Calculated properties

According to DFT (r2SCAN), a (001)-oriented monoclinic copper tungstate surface (space group P21/c, No. 14) (5.3 Å film) (remark: not the ground state) has a VBM depth below vacuum of 7.52 eV.
According to DFT (r2SCAN), the (100) surface of FeNi6 (space group I4/mmm) (3.7 Å film) has an electronic density of states near the Fermi level (within about 0.2 eV) of 0.930 states/eV per atom, a spin polarization around the Fermi energy of -69.99 % and a maximum site-projected spin moment of 3.149 μB.
According to DFT (PBEsol), a Fe substitutional on Si (9-fold site) in trigonal diplatinum silicide (space group P31m, No. 157) (1 in 9) has a ΔE_sub of 2.43 eV.
According to DFT (PBEsol), a neutral O vacancy defect in rhombohedral PuO (space group R-3m, No. 166) (28-atom cell) has a cell spin magnetic moment of 0.000 μB and a maximum site-projected spin moment of 4.269 μB.
According to HSE03, a Ga substitutional on Ta in rhombohedral Ba2BiTaO6 (space group R-3, No. 148) (1 in 4) has a computed largest energy gap near the Fermi level of 1.454 eV and a computed HOMO-LUMO gap of 0.491 eV. As measured, Ba2BiTaO6 (R-3) has a band gap of 3.2 eV (film, 40 nm, optical absorption).
According to SCAN+rVV10, a neutral Pd vacancy defect in hexagonal CaPdNi3B (space group P6/mmm, No. 191) (36-atom cell) has an electronic density of states near the Fermi level (within about 0.4 eV) of 0.548 states/eV per atom.
At the hybrid DFT (HSE06) level, tetragonal Ba2AgSbO6 (space group I4/m, No. 87) shows a V/N of 14.5 Å³ per atom.
At the DFT (PBEsol) level, a (11-20)-oriented rhombohedral Ge3C surface (space group R-3m, No. 166) (3.6 Å film) shows a VBM depth below vacuum of 4.47 eV.
At the r²SCAN+D3(BJ) level, a freestanding sheet of monoclinic Hf2Pt3S7Se3 (space group Cm, No. 8) (1 layer) shows a computed smallest direct gap of 1.121 eV.
According to DFT (r2SCAN), a (100)-oriented tetragonal TiPtNiZn surface (space group I-4m2, No. 119) (3.8 Å film) has a computed energy gap of 0.00 eV.
According to DFT (r2SCAN), fct CoPt has an electronic density of states near the Fermi level (within about 0.4 eV) of 0.831 states/eV per atom, a spin polarization around the Fermi energy of -64.21 % and a maximum site-projected spin moment of 2.170 μB. As measured, it has an ordered moment of 1.7 μB (for Co, on a powder).
According to DFT-LDA, neutral interstitial Si in monoclinic La2AgSi (space group P21/m, No. 11) (32-atom cell, from the pure elements) (remark: doubtful: it includes the strain energy of another functional's geometry) has a defect formation energy of -0.57 eV.